Simulation summary

Formula & Space group & Method & Average volume per atom [Å³/atom] & measured \\
\hline
SbPoI & P3m1 & HSE06+D3 & 34.5 & - \\
Ba(SeH)I & Pnma & r2SCAN+rVV10 & 29.3 & - \\
Sr₂ZrO₃ & Immm & r²SCAN & 16.9 & - \\
AsPSe₃ & R3 & r²SCAN & 25.3 & - \\
K2PdBr2F2 & Cmmm & r²SCAN & 24.1 & - \\
lithium hexafluorogallate (Li₃GaF₆) & C2/m & GGA-PBEsol & 10.2 & Li3GaF6 (C2/c): volume 10.22 Å³/atom (293 K, diffraction) \\
Y₂MgNi₂ & Cmmm & GGA-PBE & 21.1 & - \\
PbBi₂OS₃ & P4/nmm & r2SCAN+rVV10 & 22.7 & - \\
K₃NaO & Pm3̄m & r2SCAN+rVV10 & 33.6 & - \\
CsCuCdS2 & Cm & r²SCAN & 25.5 & - \\
ScFe₂ & Fd3̄m & r²SCAN & 14.5 & volume 14.53 Å³/atom (diffraction) \\
Li₄Pb₇ & Immm & r2SCAN+rVV10 & 25.1 & - \\
sodium orthoniobate (Na₃NbO₄) & C2 & r²SCAN & 12.0 & Na3NbO4 (C2/m): volume 12.25 Å³/atom (300 K, diffraction) \\
aluminum orthovanadate (AlVO₄) & I4₁/a & r²SCAN & 11.9 & - \\
FeCoAs & P-62m & r²SCAN & 12.5 & - \\
spinel CdIn2O4 & Fd-3m & r²SCAN & 13.9 & volume 13.75 Å³/atom (diffraction) \\
Sr2Cu2Ga & Immm & r²SCAN & 24.2 & - \\
SnI₂O₆F₂ & P2₁ & r2SCAN+rVV10 & 14.4 & volume 14.82 Å³/atom (293 K, diffraction) \\
Heusler ScAg₂In & - & r2SCAN+rVV10 & 18.8 & volume 18.97 Å³/atom (diffraction) \\
LiPt₂Zn & I4/mmm & r²SCAN & 13.7 & - \\
LiFeSe₂ & I4̄2d & r2SCAN+rVV10 & 22.6 & - \\
lead hafnate (PbHfO₃) & Amm2 & HSE & 14.4 & PbHfO3 (Pbam): volume 14.12 Å³/atom (diffraction) \\
Y4NiCu3Si4 & Pmm2 & r²SCAN & 18.6 & - \\
CsHgScI₆ & F4̄3m & r2SCAN+rVV10 & 44.7 & - \\